Simulation summary

With SevenNet-l3i5 (machine-learned potential), we obtain for NbAs2 (space group I4/mmm) (remark: doubtful: it relaxed to a cell whose proportions differ from the given one's by over 8%; without LO-TO splitting) a maximum zone-center phonon frequency (no LO-TO splitting) of 219 1/cm. Experiment gives NbAs2 (monoclinic, C2/m) a highest zone-centre phonon of 300 cm⁻¹ (single crystal, 10 K, polarized Raman scattering).
Calculations on SiGeO4 (space group #65) with GW (G0W0 from LDA) yield a calculated E_gap of 5.04 eV.
Calculations on NaH2N (space group I-4) (at 2 GPa) with DFT-r2SCAN (remark: doubtful) yield a harmonic mean of the directional hole effective masses of 4.829 m_e.
With DFT-PBEsol, we obtain for Al4GaAs5 (space group #160) (+1% biaxial strain parallel to (11-20), zero out-of-plane strain) a calculated E_gap of 1.08 eV.
With Tersoff (force field), we obtain for Ge5Si3 (space group P3m1) (at 2 GPa) (remark: without LO-TO splitting) a maximum zone-center phonon frequency (no LO-TO splitting) of 516 1/cm.
Calculations on NaCl-type NaBr with CHGNet 0.3.0 (machine-learned potential) (remark: without LO-TO splitting) yield a maximum zone-center phonon frequency (no LO-TO splitting) of 103 1/cm. When NaBr (Fm-3m) is measured, the highest zone-centre phonon is 135 cm⁻¹ (film, far-infrared transmission).
Calculations on SnInLi2 (space group #225) with DFT-r2SCAN yield an atomic volume of 19.4 Å³ per atom.
With HSE06@PBE, we obtain for Na3Cl2I (space group P-3m1) (+2.4% biaxial strain in the (0001) plane, other dimensions held) a calculated smallest direct gap of 3.879 eV.
With PBE+U, we obtain for Mn4ZnFeO8 (space group #216) an atomic volume of 11.4 Å³ per atom.
With RPBE, we obtain for PtAu4 (space group Im-3m) an atomic volume of 23.3 Å³ per atom.
With PET-OMat-S (machine-learned potential), we obtain for GaCd3N (space group #221) a frequency of the lowest Γ-point optical mode (negative values denote imaginary frequencies) of -27.07 1/cm.
Calculations on GaAl3As4 (space group #156) with DFT-PBEsol yield a Debye temperature from elastic constants of 360.7 K.
With DFT-PBE, we obtain for WTi3O8 (space group #1) a heat of formation of -2.66 eV per atom.
Calculations on příbramite (CuSbSe2) (space group #62) with GLLB-SC yield an electron band mass of 0.47 m_e.
With DFT-PBEsol, we obtain for TaScB2 (space group #31) (+0.75% axial strain in the [010] direction) a maximum distance from Ta to its first-shell neighbors of 2.614 Å and an average strain perpendicular to the loading direction of -0.149 %.
With DFT-PBE, we obtain for TiNb3O8 (space group #65) (-3% axial strain in the [010] direction) an average strain perpendicular to the loading direction of 0.761 %.
With DFT (LDA), we obtain for B2 NiGa (space group Pm-3m) a near-Fermi-level density of states (DOS, window half-width ≈ 0.2 eV) of 0.464 states/eV per atom and an average Fermi velocity of 6.610 10⁵ m/s.
With SevenNet-0 (machine-learned potential), we obtain for NiFeO2 (space group #156) ((0001) in-plane biaxial strain of -2.4%) an atomic volume of 9.8 Å³ per atom.
Calculations on Ni6CoMn (space group #12) ((001) in-plane biaxial strain of +0.5%) with DFT-PBE yield a lattice parameter a of 7.963 Å, a lattice constant b of 3.568 Å, a lattice constant c of 7.065 Å, a ρ_calc of 8.622 g/cm^3, an average nearest-neighbor distance of 2.481 Å and a d_min(Co–first shell) of 2.479 Å.
Calculations on NiCo2Fe3 (space group #65) ((010) in-plane biaxial strain of -0.75%) with DFT-PBE yield a net magnetic moment μ of 2.05 μB per atom.
With SevenNet-0 (machine-learned potential), we obtain for PbEuS2 (space group #166) a compression modulus of 49 GPa.
Calculations on ScGe (space group #63) ((100) in-plane biaxial strain of +0.5%) with DFT-PBE yield a near-Fermi-level density of states (DOS, window half-width ≈ 0.2 eV) of 0.510 states/eV per atom and an average Fermi velocity of 4.373 10⁵ m/s.
Calculations on SnCuO2 (space group #74) ((100) in-plane biaxial strain of -1%) with DFT-PBEsol yield a maximum distance from O to its first-shell neighbors of 1.927 Å and an out-of-plane strain normal to (100) of 0.363 %.
Calculations on TiZrPb2O6 (space group #25) (under uniaxial strain of +2% in the [001] direction, other dimensions fixed) with DFT (LDA) (remark: doubtful) yield a harmonic mean of the directional hole effective masses of 0.554 m_e.